- BiSbS3 (C2), (100)-plane biaxial strain: +3.6%: HSE06 calculated smallest direct gap 2.115 eV
- SnSiGe2 (Pmm2), -3% biaxial strain in the (010) plane, other dimensions held: r2SCAN0 (remark: doubtful: the step to a band edge, which was taken from another method's bands, may not hold here) calculated smallest direct gap 1.270 eV
- MoSSe (Cm), (100)-plane biaxial strain: +0.5%: GFN1-xTB (tight binding) (remark: doubtful: it relaxed to a cell whose proportions differ from the given one's by over 8%) calculated smallest direct gap 0.909 eV
- PX-phase lead titanium oxide: PBE calculated smallest direct gap 2.223 eV
- AlB3N4 (P-6m2), under an applied pressure of 0.5 GPa: GW (G0W0 from PBE) calculated smallest direct gap 4.138 eV
- HfS2, sheet, +3% biaxial strain in its plane: PBEsol calculated smallest direct gap 1.989 eV
- tetragonal zirconium oxide sulfide (P4/nmm): HSE06+D3(BJ) calculated smallest direct gap 1.627 eV
- In2GaAlO6 (Cm): PBE0@PBE calculated smallest direct gap 4.095 eV
- ferroelectric sodium nitrite, uniaxial strain ∥ [010]: +0.8%: HSE06@PBE calculated smallest direct gap 4.608 eV; vs experimental value: unstrained NaNO2 (Imm2): optical gap = 3.14 eV (single crystal, 298 K, approximate, optical absorption edge)
- MgZn3O4 (P3m1), (0001)-plane biaxial strain: -0.8%: PBEsol calculated smallest direct gap 1.099 eV; vs experimental value: MgZn3O4 (alloy, P63mc): band gap = 3.83 eV (film, optical absorption)
- Ag6BiSbSe6 (R3): PBE calculated smallest direct gap 1.208 eV
- NaAgCl2 (P4/mmm): PBE calculated smallest direct gap 3.439 eV
- SnGe2Si3N8 (C2), (001)-plane biaxial strain: +1%: PBEsol calculated smallest direct gap 2.406 eV
- SiGe (Cm), +1% biaxial strain in the (001) plane: HSE06 calculated smallest direct gap 1.128 eV
- Ce3ZrO8 (C2/m): HSE06 calculated smallest direct gap 3.728 eV
- Cs2SiCl2F4 (I4/mmm): r²SCAN calculated smallest direct gap 6.208 eV